DFT results

PET-MAD-S 1.6+D3(BJ) (machine-learned potential) run on Bi2Sb2Se3TeS2 [Pm] finished: enthalpy of formation = -0.35 eV atom⁻¹
PBEsol run on NaCl-type BaSe, (001) slab, 13.1 Å film finished: valence band maximum below the vacuum level = 4.25 eV; vs experiment: BaSe (cubic, Fm-3m): ionisation energy 4.7 eV (298 K, photoelectric threshold)
LDA run on ZrPtSi [Pnma], (001) slab, 15.1 Å film (remark: doubtful: it includes the strain energy of another functional's geometry) finished: γ_surf = 2.89 J/m^2
MACE-MPA-0 (machine-learned potential) run on PbBr2 [P-3m1] (remark: doubtful: it includes the strain energy of another functional's geometry) finished: enthalpy of formation = -1.08 eV atom⁻¹; vs experiment: PbBr2 (Pnma): formation enthalpy -278.7 kJ/mol (standard enthalpy quoted from a thermochemical table)
PBE run on KMgAs [P4/nmm] finished: lattice parameter a = 4.577 Å, lattice parameter c = 7.868 Å; vs experiment: a = 4.546, c = 7.716 Å
PBE run on pyrargyrite (Ag3SbS3) [R3c], As replacing Sb (As_Sb), 1 in 6 finished: substitution energy E_sub = 0.26 eV
AM05 run on Sc2InAl2N5 [R-3m] (remark: doubtful: it includes the strain energy of another functional's geometry) finished: enthalpy of formation = -1.13 eV atom⁻¹
PBE0@PBE run on 2H-GaAs, (10-10) slab, 10.5 Å film finished: calculated minimum direct band gap = 2.189 eV; vs experiment: bulk GaAs (zincblende, F-43m): band gap 1.42 eV (298 K)
PBE run on AlB2-type VB2 [P6/mmm], Mn replacing vanadium (Mn_V), 1 in 8 finished: DOS within ~0.4 eV of E_F = 0.449 states/eV per atom, spin polarization around the Fermi energy = 7.04 %, net spin magnetic moment per cell = 1.851 μB, largest on-site spin moment = 1.843 μB
LDA run on VNbN2 [P-6m2], (11-20) surface, 8.5 Å film (remark: doubtful: it includes the strain energy of another functional's geometry) finished: γ_surf = 3.53 J/m^2
AM05 run on HfRh3 [Pm-3m], (111) surface, 6.8 Å film finished: electron work function = 4.40 eV
rev-vdW-DF2 run on AuTlI4 [P21/c] finished: lattice parameter a = 8.230 Å, cell parameter along the b axis = 4.939 Å, lattice parameter c = 13.90 Å, mass per unit volume = 6.240 g/cm³, average nearest-neighbor distance ⟨d_NN⟩ = 2.806 Å, ∠(a, c) of the conventional cell = 121.1 deg
r2SCAN run on ZrSnSe2S2, two-dimensional (2D) nanosheet finished: calculated energy band gap = 0.00 eV
r2SCAN run on Pb2SnSe3 [P-3m1], neutral Pb vacancy, 24-atom cell finished: average outward displacement of the defect's nearest neighbors = 0.175 Å, largest displacement magnitude among host-lattice atoms = 0.262 Å
HSE06@PBE run on α-GeTe [R3m], (11-20) slab, 16.9 Å film finished: electron affinity = 3.95 eV; vs experiment: GeTe (R3m): electron affinity 4.2 eV (2e+20 carriers per cm³, from Al-Al2O3-GeTe junction, tunnelling)
r2SCAN run on TaMo2SnSe4S4 [P3m1] finished: DOS within ~0.4 eV of E_F = 0.303 states/eV per atom
PBE run on Sb4S3Te3, neutral vacancy on the Sb sublattice (V_Sb) (next to 4 S and 2 Te) in a sheet, 20-atom cell (remark: doubtful) finished: electron work function = 4.91 eV
r²SCAN+rVV10 run on Ge2Sb4SeTe7 [P1], Sn replacing Sb (Sn_Sb) (site 3 of 4), 1 in 8 finished: lattice parameter a = 4.185 Å, cell parameter along the b axis = 7.273 Å, lattice parameter c = 14.17 Å, average distance from the dopant site to its 6 nearest neighbors = 3.072 Å, relative change in volume per atom = -0.686 %
WC run on YInN2 [I41/amd], (001) surface, 11.6 Å film (remark: doubtful: the gap is so narrow that the bands may be crossed or inverted) finished: calculated energy band gap = 0.08 eV
PBEsol run on WMo2 [C2/m], Nb replacing Mo (Nb_Mo) (next to 4 Mo and 4 W), 1 in 24 finished: DOS within ~0.4 eV of E_F = 0.565 states/eV per atom
PBE+D3(BJ) run on monoclinic GaTe, neutral Ga-on-Te antisite (Ga_Te) (site 2 of 3), 36-atom cell, Ga-rich finished: formation energy E_f = 1.31 eV
PBE run on YScAl2O6 [R32] finished: ε_∞ (isotropic average) = 4.445, long-wavelength index of refraction (isotropic average) = 2.108, n_e − n_o = -0.060
PBE run on MoSi2C3 [Imm2] finished: atomic volume = 11.3 Å^3/atom
LDA run on Zn2SiO4 [I-42d], neutral vacancy on the Zn sublattice (V_Zn), 28-atom cell (remark: doubtful) finished: net spin magnetic moment per cell = 2 μB
MS2 run on NbW2CN2 [P-6m2], neutral W-on-Nb antisite (W_Nb), 24-atom cell finished: DOS within ~0.4 eV of E_F = 0.315 states/eV per atom
PBEsol run on SiC [P6_3/mmc], (10-10) slab, 5.0 Å film (remark: doubtful: the gap is so narrow that the bands may be crossed or inverted) finished: calculated minimum direct band gap = 0.467 eV; vs experiment: bulk SiC (cubic, F-43m): smallest direct gap 6.0 eV (300 K)
HSE06+D3(BJ) run on InAlS3 [R3c], (11-20) slab, 12.7 Å film finished: calculated energy band gap = 2.45 eV
HSE06@PBE run on monoclinic ZrO2 [P21/c], (010) surface, 5.2 Å film finished: electron affinity = 1.39 eV; vs experiment: ZrO2 (phase not stated): electron affinity 2.4 eV
PBEsol run on L10 IrV [P4/mmm], (110) surface, 5.8 Å film finished: average nearest-neighbor distance ⟨d_NN⟩ = 2.586 Å, distance between the top and bottom atomic planes of the slab = 3.722 Å, minimum interatomic distance = 2.570 Å
rVV10 run on GeBi2Se4 [R3m], two-dimensional (2D) nanosheet, 1 layer (remark: doubtful) finished: valence band maximum below the vacuum level = 4.99 eV
LDA run on Pb3C2Ge [P3m1], B replacing C (B_C) (site 2 of 2), 25% B finished: DOS within ~0.4 eV of E_F = 0.242 states/eV per atom
r2SCAN run on ZnO [F-43m], (110) slab, 11.3 Å film finished: electron affinity = 4.63 eV; vs experiment: ZnO (P63mc): electron affinity 4.2 eV